(111)-oriented beta-Co surface, t_film = 16.0 Å
functional: DFT-PBE
net magnetization: 1.66 Bohr magnetons per atom

FePt3 (space group Pmmm)
functional: DFT-PBE
net magnetization: 0.96 Bohr magnetons per atom
experimental value: Fe0.25Pt0.75 (alloy, Fm-3m): saturation moment per atom 0.94 μB (4.2 K, magnetization)

MoFeCuMg (space group P4mm)
functional: DFT-PBEsol
net magnetization: 0.58 Bohr magnetons per atom

1T-CrTe2 (space group P-3m1)
functional: optB88-vdW
net magnetization: 0.81 Bohr magnetons per atom
experimental value: saturation moment per atom 0.5667 μB